Crystal, Symmetry, System, experiment, Method, Remark, Ionization energy [eV]
CdInAlO4, R3m, "(11-20) surface, 8.4 Å thick layer", -, HSE06, -, 6.8
scheelite-type calcium molybdate, -, "(001) surface, 8.7 Å thick layer", -, MS2, -, 7.7
Cd3S2Se, P3m1, "(11-20) surface, 6.4 Å film", -, LDA, -, 6.0
3R-WS2, R3m, "sheet, 2 layers", "WS2 (R3m): ionisation energy 5.74 eV (film, 1 layer)", HSE06@PBE, doubtful, 5.4
SnSSe, P3m1, "2D sheet, 3-layer stack", -, optB88-vdW, doubtful, 6.6
ZnTiSb2, R3m, "sheet, 1 layer", -, PBE+D3(BJ), doubtful, 4.5
GaAlO3, R-3, "(11-20) surface, 9.9 Å thick layer", -, PBE+D3(BJ), -, 7.2
Cd2ZnS2Se, I-4m2, "(100) surface, 6.1 Å thick layer", -, r²SCAN, -, 5.8
LiPS3, C2/m, "(110) surface, 5.6 Å film", -, vdW-DF2, -, 6.4
K2RbCl3, I4/mmm, "(110) surface, 9.5 Å thick layer", -, HSE06@PBE, -, 7.2
hexagonal-diamond Ge, P63/mmc, "(10-10) surface, 6.9 Å film, hydrogen-capped", -, GGA-PBE, -, 4.4
MgGeO3 (magnesium metagermanate), C2/m, "(001) surface, 5.7 Å thick layer", -, r²SCAN, -, 6.9
lonsdaleite (carbon), -, "(0001) surface, H-passivated thin film, t = 6.2 Å", -, GGA-PBEsol, -, 3.5
Si3CGe2, I-4m2, "(100) surface, 3.6 Å film", -, GGA-PBE, -, 4.3
Sb2Se2Te, R3m, "sheet, 3 layers", -, optB88-vdW, doubtful, 5.6
AlBN2, Pmc2_1, "(010) surface, 5.0 Å thick layer", -, LDA, -, 5.4
stishovite (silica), -, "(110) surface, 8.9 Å thick layer", SiO2 (amorphous): ionisation energy 9.4 eV, GGA-PBE, -, 7.7
LaLuN2, P4/mmm, "(110) surface, 12.4 Å thick layer", -, LDA, "doubtful: the k-points may have missed a band edge, or a crossing of bands", 2.9
CNH6F, R3m, "2D sheet, 2-layer stack", -, LDA, doubtful, 8.1
Bi2Sb4Se6Te3, C2/m, "sheet, 1 layer", -, PBE0@PBE, -, 6.0
GaAlAsSb, P3m1, "(11-20) surface, 6.3 Å film", -, PBE+D3(BJ), -, 4.9
alpha-germanium selenide, Pnma, "2D sheet, 1 layer thick", "GeSe (orthorhombic (GeS-type, Pnma)): ionisation energy 5.47 eV (photoemission)", HSE06@PBE, -, 4.7
TiO2, Pnma, "(010) surface, 3.7 Å film", TiO2 (phase not stated): ionisation energy 7.3 eV, LDA, -, 8.1
ordered As2Se1.5S1.5, -, 2D sheet, -, HSE06, doubtful, 6.4
SnGe2S5Se, -, 2D sheet, -, GGA-PBE, doubtful, 6.5
MgS (magnesium sulfide), P6_3mc, "(10-10) surface, 10.5 Å thick layer", -, HSE06@PBE, -, 5.0
Ba2PCl, R-3m, "(11-20) surface, 4.6 Å thick layer", -, HSE06@PBE, -, 3.4
zinc-blende AlP, F-43m, "(110) surface, 9.7 Å film", -, GGA-PBEsol, -, 5.7
GaAs (gallium arsenide), -, "(110) surface, 14.2 Å thick layer", "ionisation energy 5.5 eV (zinc blende, single crystal, (110) face, cleaved in UHV)", HSE06@PBE, -, 5.3
BiGaO3, R3c, "(11-20) surface, 11.0 Å thick layer", -, HSE06@PBE, -, 7.3
BiSbTe3, R3m, "2D sheet, 1 layer thick", -, HSE06@PBE, doubtful, 5.3
BaSnS2, P2_1/c, "(010) surface, 5.9 Å thick layer", -, AM05, -, 3.6